First-principles data

Experiment gives YPtIn (P-62m) a = 7.583 Å. At the r2SCAN level, YPtIn in P-62m shows a lattice constant a of 7.644 Å, a length of lattice vector c of 3.861 Å, a ρ_calc of 10.17 g/cc and a mean NN distance of 2.875 Å. At the LDA level, Pd2SnGe in Pmn2_1 (under uniaxial strain of -2% in the [100] direction) shows a mean atomic volume of 16.9 A^3/atom. According to PET-OMat-S (machine-learned potential), Sc2InBN4 in P2/m has a mean atomic volume of 13.3 A^3/atom. According to r2SCAN, Ag3Cu3Sn2 in Pmm2 ((001) biaxial strain, ε = +1%) (remark: doubtful) has a ΔE vs. the undeformed cell of 0.881 meV per atom.